Computed values

| Formula | Theory | Remark | Result | measured |
|---|---|---|---|---|
| B1 HfN | BLYP | - | formation energy -1.6 eV/atom | formation enthalpy -369.4 kJ/mol (NaCl type) |
| CuAu-type NiPt | DFT (PBE) | doubtful | net magnetic moment 0.5 μB/atom | Ni0.5Pt0.5 (alloy, Fm-3m): saturation moment per atom 0.22 μB (average moment per atom) |